Within DFT-r2SCAN, BaAuLiGe2 (space group I-4m2) is found to have a volume per atom of 22 Å³/atom.
C30H10F6N2O4S2 (space group P2_1/c) (P = 4 GPa) was studied in HSE06+D3(BJ) (remark: doubtful: the cell isn't fully relaxed), where its volume per atom equals 9 Å³/atom. Measurements on C30H10F6N2O4S2 (P21/c) at ambient pressure find a volume of 11.15 Å³/atom (296 K, diffraction).
In4N2PAs (space group Cm) was studied in MACE-MPA-0 (machine-learned potential), where its volume per atom equals 21 Å³/atom.
Within DFT-PBEsol, Ca2MgPt4Ge3 (space group P-4m2) (under biaxial strain of -2% in the (110) plane) is found to have a volume per atom of 19 Å³/atom.
PuSi (space group Pnma) was studied in DFT-HSE06, where its volume per atom equals 23 Å³/atom. As measured, it has a volume of 21.85 Å³/atom (diffraction).
ordered TiTaS0.5Se3.5 (space group P3m1) was studied in r²SCAN+D3(BJ), where its volume per atom equals 22 Å³/atom.
Al2B4PAs5 (space group Cm) was studied in DFT-PBEsol, where its volume per atom equals 16 Å³/atom.
Within TM, TiRu2Si (space group Fm-3m) (uniaxial strain ∥ [110]: +0.5%) is found to have a volume per atom of 13 Å³/atom.
Cd3Hg2SSe4 (space group R3m) (+1% uniaxial strain along [0001]) was studied in DFT-PBEsol, where its volume per atom equals 28 Å³/atom.
Within DFT-PBEsol, Hf4BP3 (space group Pm-3m) (P = 4.5 GPa) is found to have a volume per atom of 16 Å³/atom.
CrSiO3 (space group Pmma) (spins parallel) was studied in DFT (LDA) (remark: doubtful: it relaxed to a cell whose proportions differ from the given one's by over 8%), where its volume per atom equals 11 Å³/atom.
Within PET-OMat-S (machine-learned potential), Fe5CoPd2Ni2 (space group P4/mmm) (under biaxial strain of -1% in the (001) plane) is found to have a volume per atom of 12 Å³/atom.
Within PET-OMat-S (machine-learned potential), pyrite-type PtP2 is found to have a volume per atom of 16 Å³/atom. Measurements on it find a volume of 15.40 Å³/atom (diffraction).
Pt3NiSe8 (space group R-3m) was studied in rev-vdW-DF2, where its volume per atom equals 22 Å³/atom.
Within DFT-PBEsol, Hg3BeS4 (space group R3m) is found to have a volume per atom of 22 Å³/atom.
Ge5SnS5Se (space group P3m1) was studied in DFT-r2SCAN (remark: doubtful: it relaxed to a cell whose proportions differ from the given one's by over 8%), where its volume per atom equals 23 Å³/atom.
BaLaPd2P2 (space group P-3m1) (under biaxial strain of -1.2% in the (0001) plane) was studied in SG4, where its volume per atom equals 22 Å³/atom.
Within PET-OMat-S (machine-learned potential), Ti3Ni4Ge4 (space group Immm) (under biaxial strain of -0.5% in the (001) plane) is found to have a volume per atom of 14 Å³/atom.
Hf5MoRu4 (space group P4/mmm) was studied in optB88-vdW, where its volume per atom equals 17 Å³/atom.
Within PET-OMat-S (machine-learned potential), Pb3Sn3S2Se4 (space group P-3m1) is found to have a volume per atom of 28 Å³/atom.
Within DFT-PBEsol, RbMgCuTe2 (space group I-4m2) is found to have a volume per atom of 29 Å³/atom.
Within DFT-PBEsol, Lu2AsTe (space group P3m1) is found to have a volume per atom of 24 Å³/atom.
SnMoS2Se2 (space group P-3m1) was studied in DFT (LDA), where its volume per atom equals 20 Å³/atom.
ordered TiIn0.8Ga0.2 (space group P4/mmm) (uniaxial strain ∥ [110]: +3%) was studied in DFT-PBEsol, where its volume per atom equals 18 Å³/atom.